Calculated properties

When Sc2Se4Zn (Fd-3m, cubic) is calculated with r2SCAN, the r2SCAN gap without the coupling is 0.52 eV. Experiment gives it a band gap of 1.33 eV (powder, band-to-band photoluminescence peak).

We ran r2SCAN on AlLaMoO6 (P312, trigonal) and found that its r2SCAN gap without the coupling is 2.64 eV.

We ran r2SCAN on dilithium tungstate (R-3, rhombohedral) and found that its r2SCAN gap without the coupling is 5.64 eV. When it is measured, the optical gap is 3.5 eV (indirect allowed Tauc fit, UV-Vis Kubelka-Munk Tauc plot).

When CdF4Ra (Cmc21, orthorhombic) is calculated with r2SCAN, the r2SCAN gap without the coupling is 4.52 eV.

When barium digermanide (P4332, cubic) is calculated with r2SCAN, the r2SCAN gap without the coupling is 0.36 eV. When BaGe2 (orthorhombic, Pnma) is measured, the band gap is 1.0 eV.

When Ag2Nb4O19Se4 (P-1, triclinic) is calculated with r2SCAN, the r2SCAN gap without the coupling is 1.94 eV.

When C18H16CdN14O2 (P-1, triclinic) is calculated with r2SCAN, the r2SCAN gap without the coupling is 3.56 eV.

When Na2AgScF6 (R3) is calculated with r2SCAN, the r2SCAN gap without the coupling is 3.70 eV.

When NaWO2(PO4) (P21/c) is calculated with r2SCAN, the r2SCAN gap without the coupling is 3.91 eV.

We ran r2SCAN on Cl6CsRbZr (P-31c, trigonal) and found that its r2SCAN gap without the coupling is 4.17 eV.

When AsCuO2 (P-1, triclinic) is calculated with r2SCAN, the r2SCAN gap without the coupling is 1.37 eV.

We ran r2SCAN on bromine(I) fluoride (P212121, orthorhombic) and found that its r2SCAN gap without the coupling is 2.37 eV.

When Cs2TaSBr5 (I4mm) is calculated with r2SCAN, the r2SCAN gap without the coupling is 2.07 eV.

We ran r2SCAN on As6Ce2HfSr3 (C2/m, monoclinic) and found that its r2SCAN gap without the coupling is 0.59 eV.

When MgTe2Zn (Cm, monoclinic) is calculated with r2SCAN, the r2SCAN gap without the coupling is 2.13 eV.

When BiF8NaPd2 (I422, tetragonal) is calculated with r2SCAN, the r2SCAN gap without the coupling is 1.32 eV.

When stannite Cu2CdGeSe4 (I-42m) is calculated with r2SCAN, the r2SCAN gap without the coupling is 0.16 eV. When Cu2CdGeSe4 (I-42m) is measured, the band gap is 1.2 eV (tetragonal stannite, single crystal, 300 K, optical absorption).

When As2Ge2Sr (P42mc, tetragonal) is calculated with r2SCAN, the r2SCAN gap without the coupling is 0.25 eV.

We ran r2SCAN on HfZnPN (R-3m) and found that its r2SCAN gap without the coupling is 0.40 eV.

When BaNb2O6 (Pmma) is calculated with r2SCAN, the r2SCAN gap without the coupling is 2.35 eV. Measurements on BaNb2O6 (C2221) find a band gap of 3.84 eV (powder, diffuse reflectance).

When As2HgLi4 (R-3m, rhombohedral) is calculated with r2SCAN, the r2SCAN gap without the coupling is 0.77 eV.

We ran r2SCAN on Rb(NH3)2I (C2/c) and found that its r2SCAN gap without the coupling is 4.23 eV.

When BaBi6O20P4 (P-1, triclinic) is calculated with r2SCAN, the r2SCAN gap without the coupling is 4.09 eV.

When FrK2Ga9 (I-4m2) is calculated with r2SCAN, the r2SCAN gap without the coupling is 0.26 eV.